| Formula | Space group | Case | Functional | V/N [Å³/atom] | experiment |
|---|---|---|---|---|---|
| Zr2TiGeO8 | Cm | under biaxial strain of +1% in the (100) plane | PBEsol | 13 | - |
| ordered Mg0.125Zn0.125Hg0.75Se0.125S0.125Te0.75 | R3m | under biaxial strain of -1.5% in the (0001) plane | PET-OMat-S+D3(BJ) (machine-learned potential) | 31 | - |
| Mg3CoCr8O16 | Cm | - | PBE+U | 11 | - |
| ordered W0.5Mo0.5O3 | P4mm | - | r2SCAN | 14 | - |
| As2PI | P3m1 | - | PBE+D3(BJ) | 23 | - |
| Ta2Nb3C2N3 | Amm2 | under biaxial strain of +1% in the (001) plane | PET-MAD-S 1.6 (machine-learned potential) | 11 | - |
| simple cubic antimony | - | - | PET-OMat-S (machine-learned potential) | 30 | volume = 31.55 Å³/atom (diffraction) |
| defect chalcopyrite HgGa2Se4 | I-4 | - | r2SCAN | 26 | - |
| YbPd2Pb2 | I4/mmm | under an applied pressure of 1.5 GPa | PBEsol | 24 | - |
| RuAl2 | I4/mmm | uniaxial strain ∥ [100]: -1% | MACE-MPA-0 (machine-learned potential) | 14 | - |
| RhCd | P6_3/mmc | - | r2SCAN | 20 | - |
| Ti2SO | Imm2 | uniaxial strain ∥ [100]: -2% | PBEsol | 12 | - |
| TiPTe3 | R-3 | - | PBE+D3(BJ) | 26 | - |
| TiTaSi4 | F222 | - | PBEsol | 14 | - |
| tungsten (W) | - | - | PBE | 16 | volume = 15.85 Å³/atom (diffraction) |
| SnGe | P63mc | at 6 GPa | GFN1-xTB (tight binding) | 26 | - |